Simulation summary

SrZrSi in P4/nmm, No. 129 by DFT (r2SCAN) -> formation energy -0.40 eV per atom
Mo4Ir5Ge in P2/m, No. 10, spin polarisation off by DFT (r2SCAN) -> formation energy -0.27 eV per atom
Tl3FeI5 in Ibam, No. 72 by r²SCAN+U+rVV10 -> maximum on-site magnetic moment 3.58 μB, magnetization 0.00 T, energy change from FM to the most stable non-FM ordering -1 meV per magnetic atom
Y2Zn2O5 in Fdd2 by DFT (r2SCAN) -> formation energy -2.80 eV per atom
LaYTiO5 in Pnma, No. 62 by DFT (r2SCAN) -> formation energy -3.70 eV per atom
RbFeO2 in P2_1, No. 4 by r²SCAN+U -> formation energy -1.71 eV per atom
CuSiO3 in Cmcm by r²SCAN+U -> volume 11.5 A^3/atom [experiment: CuSiO3 (R-3): volume = 15.50 Å³/atom (diffraction)]
Mn22CuB6 in Fm-3m, No. 225 by DFT (r2SCAN) -> volume 11.0 A^3/atom